Benchmark for SrNiSi3 (I4mm)

Debye temperature: calculated: r2SCAN 479 K | expt.: 458 K (polycrystal, calorimetric, low-temperature heat capacity)
Lattice constant a: calculated: r2SCAN 4.172 Å | expt.: 4.193 Å (X-ray powder diffraction)
Lattice constant c: calculated: r2SCAN 9.776 Å | expt.: 9.791 Å (X-ray powder diffraction)